crystal & space group & system & method & remark & result & expt. \\
\hline
Cu4O(PO4)2 & P-1 & - & DFT (r2SCAN) & - & volume per atom 11.3 Å3/atom & volume 11.21 Å³/atom (diffraction) \\
ZrTaAs(001) surface & I4/mmm & - & DFT (r2SCAN) & - & E_surf 1.45 J/m2 & - \\
Sr2SiO4 & Pnma & (010) surface, another cut & DFT (r2SCAN) & may be polar & E_surf 1.67 J/m2 & - \\
Hf7N & R-3 & - & DFT (r2SCAN) & - & magnetic moment per atom 0.00 μB per atom & - \\